At the r2SCAN meta-GGA level, CuCo3Nb2 (space group R-3m, no. 166) (-1% biaxial strain in the (10-10) plane) shows a lattice constant c of 11.34 Å, a density of 9.426 g/cm³, a mean distance to the nearest neighbour of 2.467 Å, a shortest distance from Nb to its first shell of neighbours of 2.719 Å, a longest distance from Nb to its first shell of neighbours of 2.925 Å and a strain normal to the (10-10) plane of 0.792 %.

According to r2SCAN meta-GGA, tetragonal RuTa (+1% biaxial strain in the (100) plane) has a lattice constant c of 3.431 Å, a density of 14.68 g/cm³, a mean distance to the nearest neighbour of 2.756 Å, a shortest distance from Ru to its first shell of neighbours of 2.756 Å, a longest distance from Ru to its first shell of neighbours of 3.431 Å and a strain normal to the (100) plane of -0.933 %. Measurements on unstrained RuTa (L1_0, P4/mmm) find a density of 14.83 g/cm³. Measurements on unstrained RuTa (P4/mmm) find a = 3.155, c = 3.206 Å (diffraction).

At the r2SCAN meta-GGA level, SnGa3Co4 (space group P4/mmm, no. 123) (-0.75% uniaxial strain along [100]) shows a lattice constant c of 12.14 Å, a density of 9.489 g/cm³, a mean distance to the nearest neighbour of 2.495 Å, a shortest distance from Sn to its first shell of neighbours of 2.689 Å, a longest distance from Sn to its first shell of neighbours of 3.205 Å and a mean transverse strain of 0.231 %.

According to r2SCAN meta-GGA, CuAu2 (space group Fmmm, no. 69) (I4mm order) has a lattice constant c of 11.38 Å, a density of 16.25 g/cm³ and a mean distance to the nearest neighbour of 2.682 Å.